At the PBE+D3(BJ) level, MoAsI in No. 62 (under 4 GPa) shows a cell parameter a of 6.226 Å, a b lattice parameter of 3.360 Å, a c-axis lattice parameter of 12.02 Å, a ρ of 7.864 g cm⁻³, an avg. NN distance r<sub>NN</sub> of 2.609 Å and a min. Mo–1NN distance of 2.561 Å.
According to DFT-LDA, perovskite HfCaO<sub>3</sub> has a cell parameter a of 5.662 Å, a b lattice parameter of 7.849 Å, a c-axis lattice parameter of 5.473 Å, a ρ of 7.279 g cm⁻³, an avg. NN distance r<sub>NN</sub> of 2.103 Å and a min. Hf–1NN distance of 2.054 Å. Experimentally, it has a = 5.733, b = 7.98, c = 5.57 Å (powder, X-ray diffraction, on the paper's own axes).